Simulation summary

- MgSc2Pd4Sn (space group R-3m), (11-20) surface, 9.1 Å film: r2SCAN mean nearest-neighbor separation 2.708 Å, film thickness t from the outermost nuclear positions 7.098 Å, minimum interatomic distance 2.651 Å
- (010) orthorhombic RbH2OF surface (space group No. 62), 8.3 Å thick film: HSE06 electron affinity χ 0.9 eV
- tetragonal Nb4O5 (space group No. 137), substitutional lanthanum impurity at the niobium site (LaNb), substitution level 1/16: r2SCAN substitution energy 0.3 eV
- monoclinic ordered In0.5Al0.5As0.75Sb0.25 (space group No. 8): HSE06 calculated band gap 0.8 eV
- (10-10) hexagonal Fe2Mg surface (space group No. 194), 8.3 Å thick film: MGGAC WF 3.9 eV
- MnNiF6 (space group R-3), neutral Ni vacancy, 32-atom cell: DD-RSH-CAM calculated max. energy gap near EF 3.848 eV, calculated E_LUMO − E_HOMO 0.500 eV, net spin magnetic moment per cell 16 Bohr magnetons, highest spin magnetic moment among all atomic sites 2.868 Bohr magnetons
- tetragonal ordered Mg0.5Hg0.5SnP2 (space group No. 82), substitutional indium impurity at the tin site (InSn) (site 2 of 2), substitution level 1/8: HSE06 calculated max. energy gap near EF 1.269 eV, calculated E_LUMO − E_HOMO 0.000 eV
- Sc5ZrRh6 (space group Cmmm), (010) surface, 20.2 Å film: v2-sregTM WF 4.0 eV
- orthorhombic MoTa3 (space group No. 71): PET-OMat-S (machine-learned potential) heat of formation -0.1 eV/atom
- (101) tetragonal CdS surface (space group No. 136), 10.7 Å thick film: r2SCAN γ_surf 0.5 J/m²
- (110) cubic CuBe surface (space group No. 221), 15.1 Å thick film: r2SCAN WF 5.2 eV
- monoclinic Sn2Ag2Au3 (space group No. 12), substitutional magnesium impurity at the silver site (MgAg), substitution level 1/8: PBEsol lattice constant a 11.08 Å, b 3.820 Å, length of lattice vector c 6.676 Å, mean dopant-site bond length (CN = 12) 3.029 Å, relative change in mean atomic volume 1.563 %
- tetragonal Zn4Cu3Ti (space group No. 123): PBEsol lattice constant a 3.905 Å, length of lattice vector c 6.833 Å
- hexagonal RhIr6Mo (space group No. 187), neutral nitrogen in an interstitial position (N_i), 24 atoms per supercell, pure elements as reference: HSE06 (remark: doubtful: it includes the strain energy of another functional's geometry) formation enthalpy 2.2 eV
- rhombohedral BiRh3Mg3 (space group No. 166): PBEsol D(E) averaged from about 0.4 eV below to about 0.4 eV above EF 0.428 states/eV per atom
- orthorhombic RhIr5 (space group No. 38): r2SCAN D(E) averaged from about 0.2 eV below to about 0.2 eV above EF 1.187 states/eV per atom
- TiTa2Ru5Al2 (space group P4/mmm): HISS D(E) averaged from about 0.2 eV below to about 0.2 eV above EF 0.140 states/eV per atom
- (100) orthorhombic Ga2Sr2BaSi2 surface (space group No. 71), 10.4 Å thick film: r2SCAN calculated band gap 0.0 eV
- MgLa4Zn (space group P4/mmm), neutral Mg-on-Zn antisite, 24-atom cell: HSE06 D(E) averaged from about 0.4 eV below to about 0.4 eV above EF 0.953 states/eV per atom
- tetragonal SnZrBa2O6 (space group No. 123), neutral tin interstitial (Sn_i), 30-atom supercell: GW (G0W0 from PBEsol) calculated max. energy gap near EF 3.467 eV, calculated E_LUMO − E_HOMO 3.467 eV [experimental value: undoped BaZr0.5Sn0.5O3 (alloy, Pm-3m): band gap 4.2 eV (UV-vis diffuse reflectance at room temperature)]
- hexagonal InAgSr (space group No. 189): PET-OMAD-S (machine-learned potential) compression modulus 43 GPa
- rhombohedral ordered In3Se1.5S2.5 (space group No. 160), substitutional phosphorus impurity at the sulfur site (PS) (site 1 of 3), substitution level 1/10: r²SCAN+D4+SOC D(E) averaged from about 0.4 eV below to about 0.4 eV above EF 0.153 states/eV per atom
- (001) monoclinic Ti2CoS4 surface (space group No. 12), 15.3 Å thick film: HISS D(E) averaged from about 0.2 eV below to about 0.2 eV above EF 0.254 states/eV per atom
- Mg5YPt (space group Cmcm), Zn substituting for Pt, 1 in 6: optB88-vdW D(E) averaged from about 0.4 eV below to about 0.4 eV above EF 0.467 states/eV per atom